DFT results

MACE-MPA-0+D3(BJ) (machine-learned potential) gives ordered W0.5Mo0.5S2 in #187 (under biaxial strain of +1.2% in the (0001) plane) a volume of 18.2 Å³/atom.
PBE+D3 predicts that ZnHgCdTe3 in #156 has a calculated smallest direct gap of 0.188 eV.
revPBE+D3 gives β-BiI in C2/m (+4.5% biaxial strain in the (001) plane) a mean electron effective mass of 0.21 m_e. Experimentally, BiI (C2/m) has an electron mass of 0.15 m_e (2.6e+18 carriers per cm³, in the basal plane, Shubnikov-de Haas cyclotron mass).
DFT (PBEsol) gives CuSrSb in #194 a density of states within about 0.2 eV of the Fermi level of 0.087 states/eV per atom.
DFT-LDA gives SnZnO2 in #99 a volume of 16.1 Å³/atom.
PET-MAD-S 1.6 (machine-learned potential) gives copper monoselenide in #225 an energy relative to the P63/mmc structure of 91.37 meV/atom.
DFT (PBEsol) predicts that TiW in Pm-3m (-1.2% uniaxial strain along [111]) has a density of states within about 0.2 eV of the Fermi level of 1.608 states/eV per atom, a mean Fermi velocity of 4.609 10⁵ m/s, an energy relative to the unstrained cell of 0.982 meV/atom and a uniaxial stress, positive in tension of -1.699 GPa.
DFT (PBE) predicts that Co4NbTi in #216 (under biaxial strain of -0.75% in the (001) plane) has a density of states within about 0.2 eV of the Fermi level of 1.469 states/eV per atom, a spin polarisation near the Fermi level of -8.88 %, a largest spin moment on one atom of 0.367 μB, an energy relative to the unstrained cell of 1.643 meV/atom and a mean in-plane stress, positive in tension of -2.741 GPa.
DFT (PBEsol) predicts that Cs4Ge3S3 in Fmm2 has a volume of 35.4 Å³/atom.
PBEsol+D3(BJ)-ATM gives rock-salt magnesium sulphide in #225 (under 5 GPa) a volume of 16.0 Å³/atom. Experiment gives MgS (Fm-3m) at ambient pressure a volume of 17.61 Å³/atom (diffraction).
revPBE gives hafnium monocarbide in #194 a volume of 13.5 Å³/atom.
optB88-vdW gives TaReS3Te in P3m1 a volume of 21.1 Å³/atom.
DFT (PBE) predicts that CoFeLa2Si2 in #115 (under biaxial strain of -1% in the (100) plane) has a density of states within about 0.2 eV of the Fermi level of 0.514 states/eV per atom.
r2SCAN meta-GGA predicts that AlZrNbN3 in #107 has a density of states within about 0.4 eV of the Fermi level of 0.264 states/eV per atom.
HSE06@PBE gives ordered Si0.5Ge0.5 in #166 (under uniaxial strain of +1.5% in the [0001] direction, other dimensions fixed) a calculated band gap of 0.89 eV. Measurements on Si0.5Ge0.5 (alloy, amorphous) find an optical gap of 1.45 eV (film, hydrogenated a-Si,Ge:H, about 50 at.% Ge, glow discharge, Tauc plot).
AM05 predicts that ordered Hg0.75Zn0.25Te in #115 has a volume of 34.2 Å³/atom.